DFT results

We ran HSE06 hybrid DFT on CoNi4Ag3 (space group #65) and found that its calculated band gap is 0.00 eV.

We ran SCAN0 on Cd3Zn3S2Se4 (space group #156) and found that its calculated band gap is 2.84 eV.

When D03-ordered Fe3Al (-3.6% uniaxial deformation along [111], cell otherwise fixed) is calculated with HISS, the calculated band gap is 0.00 eV. In experiments on unstrained Fe3Al (Fm-3m), the band gap is 0 eV (metallic, no gap).

When Au6In (space group #148) is calculated with HSE06 hybrid DFT, the calculated band gap is 0.00 eV.

We ran HSE06 hybrid DFT on Hf5Pt3 (space group #115) and found that its calculated band gap is 0.00 eV.

When Ru4CoIr7 (space group C2) (-2.4% uniaxial strain along [010]) is calculated with r2SCAN+rVV10+SOC, the calculated band gap is 0.00 eV.

When Au2CuAgIn4Te8 (space group Amm2) (+2% biaxial strain in the (001) plane) is calculated with N12, the calculated band gap is 0.00 eV.

We ran r2SCAN meta-GGA on In5AlGa2PAs7 (space group Pm) (-1.5% biaxial strain in the (100) plane) and found that its calculated band gap is 0.49 eV.

When Mg2Hg6S5Se3 (space group P3m1) is calculated with DFT (PBEsol), the calculated band gap is 0.00 eV.

We ran r2SCAN meta-GGA on Pt2PbSn (space group #43) and found that its calculated band gap is 0.00 eV.

We ran DFT (PBEsol) on open-framework Si (Si24) (space group #63) (-0.8% strain applied along the [001] axis) and found that its calculated band gap is 0.38 eV. As measured, unstrained Si (Cmcm) has a band gap of 1.29 eV (powder, optical absorption edge).

We ran HSE06 hybrid DFT on SrTaH7 (space group #11) and found that its calculated band gap is 2.59 eV.

We ran HSE06 hybrid DFT on SrSbAsO6 (space group #149) and found that its calculated band gap is 5.02 eV.

When V3WTi2C6 (space group #164) (constrained to the Ta3WTi2C6 lattice) is calculated with HSE06 hybrid DFT, the calculated band gap is 0.00 eV.

We ran vdW-DF-cx on NpIr2Si2 (space group #129) (+2.25% strain applied along the [001] axis) (remark: not the ground state) and found that its calculated band gap is 0.00 eV.

We ran HSE06 hybrid DFT on Ba3HfSnO7 (space group #107) and found that its calculated band gap is 4.53 eV.